Computed values

compound  space group  system  theory  remark  result  experiment
Ag₃AsSe₄  P-43m  -0.8% isotropic strain within the (111) plane  BLYP  doubtful  mean density of states in a window of roughly ±0.2 eV centred on E_F 0.720 states/eV per atom  -
PoSe₄Te  P2/m  sheared by +1.8% between the [100] and [010] axes  r²SCAN+D3(BJ)  -  strain-induced change in total energy 0.821 meV per atom; τ 0.522 GPa  -
6H-silicon carbide  -  -  DD-RSH-CAM  -  computed min. direct gap 4.383 eV  SiC (cubic, F-43m): smallest direct gap 6.0 eV (300 K)
YTeH  P-6m2  -  SevenNet-0+D3(BJ) (machine-learned potential)  -  enthalpy of formation -1.2 eV/atom  -
Ag₂Br₆CdSn  R3  -  AM05  -  enthalpy of formation -0.7 eV/atom  -
AuIn₂Sn₂  P3m1  -  r²SCAN+SOC  -  enthalpy of formation -0.1 eV/atom  -
Ga3AlAs2P2  Pmm2  -  PET-OMat-S (machine-learned potential)  -  enthalpy of formation -0.4 eV/atom  -
BiCuOTe  P4/nmm  -  WC  -  computed electronic band gap 0.0 eV  band gap 0.4 eV (optical measurement)
NbTa3  P4/mmm  on the lattice of NbMo3  r²SCAN+rVV10  -  mean density of states in a window of roughly ±0.2 eV centred on E_F 1.146 states/eV per atom; mean Fermi speed 6.073 10⁵ m/s  -
Co₂LaLuSi₂  Imma  ε_[100] = -1.2%, uniaxial  PET-OMat-S (machine-learned potential)  doubtful: it relaxed to a cell whose proportions differ from the given one's by over 8%  strain-induced change in total energy 1.273 meV per atom; tension-positive uniaxial stress -1.899 GPa  -
Mn₂RuTi₂  R-3m  -  DFT (r2SCAN)  doubtful  net magnetic moment μ 0.9 Bohr magnetons per atom  -
AlAsBGaInSb₃  Pm  -  LAK  doubtful: it includes the strain energy of another functional's geometry  ΔH_mix relative to AlInGaBAs₄ (Pm) and AlInGaBSb₄ (Pm) 62.5 meV per atom  -
Al₂InLaPt₂  P-3m1  -  rev-vdW-DF2  -  incompressibility 105 GPa  -
Rb2CuAuO4  Amm2  -  DFT (PBEsol)  -  enthalpy of formation -0.9 eV/atom  -
AcN₄VZn₂  I-42m  ε_[001] = +2%, uniaxial  DFT (r2SCAN)  -  strain-induced change in total energy 1.221 meV per atom; tension-positive uniaxial stress 1.433 GPa  -
Al₃CuP₂Se₂  P-4m2  -  PET-OMat-S+D3(BJ) (machine-learned potential)  -  incompressibility 80 GPa  -
L12 Ni3Sn  Pm-3m  +1.5% biaxial strain in the (001) plane  DFT (PBEsol)  -  average volume per atom 13 Å^3/atom  unstrained Ni3Sn (Pm-3m): volume 13.03 Å³/atom (diffraction)
Al₃As₂P  P3m1  -  LDA (VWN)  -  computed min. direct gap 2.043 eV  -
L12 GeNi₃  Pm-3m  -4.5% isotropic strain within the (111) plane  MS-PBEl  -  average volume per atom 10 Å^3/atom  -
Cu8Se3O  F-43m  -  r²SCAN0  -  computed electronic band gap 3.5 eV  -
ordered Al₂As₀.₅Sb₀.₅Bi  P2/m  at a pressure of 0.5 GPa  DFT (PBEsol)  -  lattice constant a 6.790 Å; unit-cell parameter b 3.886 Å; lattice constant c 7.266 Å; density 6.572 g/cc; average nearest-neighbor distance ⟨d_NN⟩ 2.749 Å; minimum first-shell distance around Al 2.654 Å  -
I₆Pb₂Zn  C2/m  -  HISS  -  computed electronic band gap 2.8 eV  -
2H-tungsten diselenide  P6₃/mmc  ε_[11-20] = -0.5%, uniaxial  r²SCAN+D3(BJ)  -  strain-induced change in total energy 0.332 meV per atom; tension-positive uniaxial stress -0.992 GPa  -
AlHfSe  P4/nmm  -  RPA@r²SCAN  doubtful: it includes the strain energy of another functional's geometry  enthalpy of formation -0.8 eV/atom  -